Simulation summary

TlMnF3 [Pm-3m], +1.5% uniaxial strain along [001] by TPSS → net magnetic moment μ 0.00 μ_B/atom
SrMnO3 [Pm-3m], on the lattice of SrVO3 by BLYP → net magnetic moment μ 0.61 μ_B/atom
hexagonal LaCrGe$_3$ [P6$_3$/mmc] by DFT-LDA → net magnetic moment μ 0.25 μ_B/atom; vs experiment: saturation moment per atom = 0.25 μB (hexagonal)
monoclinic CdCrSi [C2], constrained to the PbCrSi lattice by GGA-PBEsol (remark: doubtful) → net magnetic moment μ 0.23 μ_B/atom
Mn2Pt3Ni3 [P63/mmc] by GGA-PBE → net magnetic moment μ 1.20 μ_B/atom
trigonal Mn$_3$CuV$_2$O$_9$ [P3c1] by r2SCAN meta-GGA → net magnetic moment μ 0.93 μ_B/atom
tetragonal CoNiRhAl [I$\bar{4}$m2] by GGA-PBE → net magnetic moment μ 0.52 μ_B/atom
tetragonal Mn$_2$CdZn [P4/mmm] by RPBE → net magnetic moment μ 1.64 μ_B/atom
tetragonal La$_2$ZnVO$_6$ [P4/mmm] by GGA-PBEsol → net magnetic moment μ 0.09 μ_B/atom
rhombohedral LaCeH$_6$ [R$\bar{3}$m] by GGA-PBEsol → net magnetic moment μ 0.13 μ_B/atom
rhombohedral InGaCuO$_4$ [R3m], uniaxially strained by -1% along [0001] by PW91 → net magnetic moment μ 0.14 μ_B/atom
rhombohedral CdMnAsCl [R3m], (10$\bar{1}$0) in-plane biaxial strain of -2% by GGA-PBE (remark: not the ground state) → net magnetic moment μ 1.16 μ_B/atom
cubic Ba$_2$OsAlO$_6$ [Fm$\bar{3}$m] by r2SCAN meta-GGA (remark: not the ground state) → net magnetic moment μ 0.30 μ_B/atom
cubic CsFe$_{12}$Zn [Fm$\bar{3}$c] by GGA-PBE → net magnetic moment μ 2.17 μ_B/atom
rutile VO$_2$ [P4$_2$/mnm], under biaxial strain of +2.4% in the (110) plane, other dimensions fixed by DFT-LDA → net magnetic moment μ 0.33 μ_B/atom
CsNi2As6O18 [Cm] by PBE+U → net magnetic moment μ 0.11 μ_B/atom